Computed values

When Sc4InN5 (space group R-3m, No. 166) is calculated with PET-MAD-S 1.6 (machine-learned potential), the atomic volume is 11.5 Å^3/atom. We ran rVV10 on Sr2CuCl4I2 (space group I4/mmm, No. 139) and found that its atomic volume is 32.2 Å^3/atom. When MgHgZn4S6 (space group R3m, No. 160) is calculated with LDA, the atomic volume is 20.1 Å^3/atom. We ran SevenNet-l3i5 (machine-learned potential) on La5YO9 (space group P3m1, No. 156) and found that its atomic volume is 16.2 Å^3/atom. We ran SevenNet-0 (machine-learned potential) on HfPbO4 (space group P-4m2, No. 115) (at 5 GPa) and found that its atomic volume is 12.1 Å^3/atom. When unstrained InSb (F-43m) is measured, the volume is 33.98 Å³/atom (diffraction). When wurtzite indium(III) antimonide (space group P63mc, No. 186) (+0.8% uniaxial deformation along [1-100]) is calculated with PBE, the atomic volume is 36.2 Å^3/atom. When Pd2InSb (space group Pmma, No. 51) (+2% (010) biaxial strain) is calculated with PBE, the atomic volume is 21.1 Å^3/atom. We ran MACE-MPA-0 (machine-learned potential) on Ca3MnO4 (space group Pm-3m) and found that its atomic volume is 13.5 Å^3/atom. When BAlN2 (space group C2, No. 5) is calculated with SevenNet-0 (machine-learned potential), the atomic volume is 9.2 Å^3/atom. Measurements on unstrained TiFeO3 (R-3) find a volume of 10.53 Å³/atom (diffraction). We ran MACE-MPA-0 (machine-learned potential) on ilmenite TiFeO3 (-1.2% (0001) biaxial strain) and found that its atomic volume is 10.9 Å^3/atom. We ran PBE on TmCrSi (space group Pnma, No. 62) and found that its atomic volume is 18.1 Å^3/atom. We ran PBEsol on W2MoSi6 (space group C2/m) (+0.75% uniaxial strain along [100]) and found that its atomic volume is 13.4 Å^3/atom. We ran GFN1-xTB (tight binding) on GeSi5N8 (space group I-4, No. 82) (+0.75% uniaxial deformation along [110]) and found that its atomic volume is 10.7 Å^3/atom. Measurements on InGaO3 (P63/mmc) find a volume of 11.42 Å³/atom (diffraction). When InGaO3 II is calculated with PBE, the atomic volume is 12.1 Å^3/atom. We ran PET-OMAD-S (machine-learned potential) on cubic gallium(III) antimonide (+1.5% uniaxial deformation along [111]) and found that its atomic volume is 28.8 Å^3/atom. When CuCd4P3 (space group P-6m2, No. 187) (at 1 GPa) is calculated with MACE-MPA-0 (machine-learned potential), the atomic volume is 21.3 Å^3/atom.